First-principles data

Compound	Space group	Functional	Remark	Result	measured
Pb7O4(BO3)Br3	C2/c, No. 15	HSE06	-	enthalpy of formation -1.34 eV/atom	-
2H-tungsten(IV) selenide	-	vdW-DF2	-	enthalpy of formation -0.42 eV/atom	formation enthalpy = -185.5 kJ/mol (powder, 298.15 K, fluorine combustion calorimetry)
Rb3Sb2Br9	P-3m1	r2SCAN	-	a 7.871 angstrom; unit-cell edge length c 9.700 angstrom	a = 7.939, c = 9.718 Å (diffraction)
chalcopyrite CuInS2	I-42d	BEEF-vdW	-	volume per atom 22.3 A^3/atom	volume = 21.22 Å³/atom (diffraction)
PtSe2	P-3m1	BLYP	it relaxed far from the starting structure	enthalpy of formation -0.39 eV/atom	-
huntite-type yttrium aluminium borate	-	PBEsol	-	rigidity modulus μ of the isotropic aggregate 84.0 GPa; Young's modulus (isotropic average) 221 GPa; orientation-averaged Poisson's ratio 0.313; C11 397 GPa; C12 205 GPa; C13 97.2 GPa	C11 = 404.7 GPa (295 K, ultrasonic pulse-echo), C12 = 211.4 GPa (295 K, ultrasonic pulse-echo), C13 = 97.5 GPa (295 K, ultrasonic pulse-echo)
Ni2NbSn	Fm-3m, No. 225	HSE06	-	a 6.132 angstrom	a = 6.179 Å (diffraction)
V2GeC MAX phase	-	r2SCAN+rVV10	-	a 2.993 angstrom; unit-cell edge length c 12.006 angstrom	a = 3, c = 12.25 Å (MAX phase)
Ba2GdInTe5	Cmc21, No. 36	BLYP	-	spin contribution to the Gd magnetic moment 6.88 Bohr magnetons	-
BaAg2SnS4	I222, No. 23	rVV10	-	volume per atom 25.8 A^3/atom	volume = 24.78 Å³/atom (diffraction)
α-CsCl	Pm-3m	r2SCAN	-	atomization energy per atom 3.24 eV/atom	cohesive energy = 153.1 kcal/mol
lutetium manganite	P63cm, No. 185	r2SCAN+U	-	rigidity modulus μ of the isotropic aggregate 80.1 GPa; Young's modulus (isotropic average) 209 GPa; orientation-averaged Poisson's ratio 0.302; C11 239 GPa; C12 125 GPa; C13 129 GPa	-
ScSI	Pmmn, No. 59	vdW-DF-cx	-	enthalpy of formation -1.70 eV/atom	-
A15 Ti3Ir	Pm-3n	r2SCAN+D4	-	enthalpy of formation -0.61 eV/atom	-
Tl2CeP2S7	P21/c	revPBE+D3	D3 may have made this false; it relaxed far from the starting structure	magnetic moment per atom 0.08 Bohr magnetons per atom	-
L21 Co2TiSn	-	optB86b-vdW	-	enthalpy of formation -0.39 eV/atom	formation enthalpy = -154 kJ/mol (powder, 298 K, high-temperature direct synthesis calorimetry)